ScZr3O [Pm-3m] | DFT (r2SCAN) | theoretical band gap E_g 0.00 eV
La3Rh7As4 [C2/m] | DFT (r2SCAN) | theoretical band gap E_g 0.00 eV
metamunirite (NaVO3) | hybrid DFT (HSE06) | theoretical band gap E_g 4.69 eV; vs measured: NaVO3 (C2/c): band gap = 3.1 eV (powder, 295 K, diffuse reflectance)
Ba2SrWO6 [C2/m] | hybrid DFT (HSE06) | theoretical band gap E_g 4.33 eV
α-SrAl2O4 | hybrid DFT (HSE06) | theoretical band gap E_g 6.02 eV; vs measured: optical gap = 6.5 eV (onset of fundamental absorption in VUV spectra)
TaOI2 [C2/m] | DD-r2SCANH with spin-orbit coupling | theoretical band gap E_g 1.96 eV
SrAl2Sb2O7 [R32] | DD-r2SCANH with spin-orbit coupling | theoretical band gap E_g 5.67 eV
Ca8La8Fe8Sn7SbO48 [P1] | r2SCAN+U | theoretical band gap E_g 0.95 eV
Be2Ge2AsP3 [C2] | G0W0 with spin-orbit coupling | theoretical band gap E_g 1.66 eV
TlDySe2 [R-3m] | hybrid DFT (HSE06) (remark: 4f levels left out) | theoretical band gap E_g 1.77 eV
A-La2O3 | DD-r2SCANH with spin-orbit coupling | theoretical band gap E_g 6.05 eV; vs measured: band gap = 5.8 eV (hexagonal)
Ca5Sb2Te2 [C2/m] | DFT (r2SCAN) | theoretical band gap E_g 0.82 eV
Cs16Hg7SnI8Br24 [Cm] | HSEsol | theoretical band gap E_g 2.71 eV
KCaF3 [Pm-3m] | hybrid DFT (HSE06) | theoretical band gap E_g 8.37 eV; vs measured: KCaF3 (Pnma): band gap = 10.86 eV
Rb2PdSe2 [Immm] | G0W0 with spin-orbit coupling | theoretical band gap E_g 2.15 eV
CdAlSbTe [R3m] | DD-r2SCANH with spin-orbit coupling | theoretical band gap E_g 1.70 eV